How well do first-principles methods describe BaCdGe (P63/mmc)?

Volume: calculated: r2SCAN 30.59 Å³/atom; PBEsol 29.4 Å³/atom; LDA 28.43 Å³/atom; PBE 31.23 Å³/atom; PET-MAD-S 1.6 (machine-learned potential) 30.32 Å³/atom | expt.: 29.99 Å³/atom (diffraction)
Lattice constant c: calculated: r2SCAN 9.601 Å | expt.: 9.402 Å (diffraction)
Lattice constant a: calculated: r2SCAN 4.7 Å | expt.: 4.701 Å (diffraction)